Calculations on MgZn2S3 (space group Cmc21) with B3LYP yield a V/N of 22 Å^3/atom. Measurements on Ba2Mg(BO3)2 (R-3m) find a volume of 12.38 Å³/atom (diffraction). With r²SCAN, we obtain for Ba2Mg(BO3)2 (space group R-3m) a V/N of 12 Å^3/atom.